First-principles data

Compound  Space group  System  Theory  Remark  Result  expt.
thortveitite-type In2Ge2O7  -  applied [100]–[010] shear of +3.6%  PBEsol  -  computed minimum direct band gap 1.983 eV  unstrained In2Ge2O7 (C2/m): band gap = 4.43 eV
2H-WS2  -  -4.5% axial strain in the [1-100] direction  rev-vdW-DF2  -  computed minimum direct band gap 1.996 eV  unstrained WS2 (P63/mmc): smallest direct gap = 1.97 eV (spectroscopic ellipsometry)
InAl2P2N  I-4m2  -  HSE06  -  computed minimum direct band gap 1.096 eV  -
triclinic CuInSnTe3Se  P1  -  HSE06  -  computed minimum direct band gap 1.175 eV  -
rhombohedral As2S2Se  R-3m  -  vdW-DF-cx  -  computed minimum direct band gap 0.433 eV  -
B1 CdSe  -  -  HSE06  doubtful  computed minimum direct band gap 1.807 eV  CdSe (P63mc): band gap = 1.74 eV (300 K)
monoclinic Pb3SeTe2  C2/c  -  HSE06  -  computed minimum direct band gap 1.027 eV  -
Cu2InGaSe4  I-4  +2% uniaxial strain along [110], other dimensions held  r2SCAN  -  computed minimum direct band gap 0.241 eV  -
chalcostibite CuSbS2  Pnma  under 6 GPa  HSE06  -  computed minimum direct band gap 1.891 eV  CuSbS2 (Pnma) at ambient pressure: smallest direct gap = 1.45 eV (powder, diffuse reflectance)
SrHfO3  Cmcm  -2% biaxial strain in the (001) plane  HSE06  -  computed minimum direct band gap 5.473 eV  SrHfO3 (Pnma): band gap = 6.1 eV (film, spectroscopic ellipsometry)
monoclinic RbK2NaCl4  P2/m  -  HSE06  -  computed minimum direct band gap 6.142 eV; harmonic average of the effective mass of holes over crystal directions 1.654 m₀; Hill shear modulus 9.52 GPa; Young's modulus (Voigt–Reuss–Hill average) 24.20 GPa; VRH Poisson's ratio 0.272; longitudinal wave speed cL in a polycrystal 3.718 km/s  -
cubic Na3TeF  Pm-3m  (001) plane strained biaxially by -2.4%  HSE12+SOC  -  computed minimum direct band gap 3.588 eV; energy relative to the unstrained structure 5.474 meV per atom; direction-averaged in-plane stress σip (positive for tension) -1.879 GPa  -
orthorhombic Y2SSe2  Immm  (100) plane strained biaxially by -3%  HSE06  -  computed minimum direct band gap 2.423 eV  -
tetragonal Sc3GaN4  I4/mmm  under 5 GPa  PBEsol  -  computed minimum direct band gap 0.426 eV  -
orthorhombic SnCd2ZnO4  Imma  -  HISS+SOC  -  computed minimum direct band gap 1.714 eV  -
rhombohedral Hg3Zn2S5  R3m  -  HSE06  -  computed minimum direct band gap 1.005 eV  -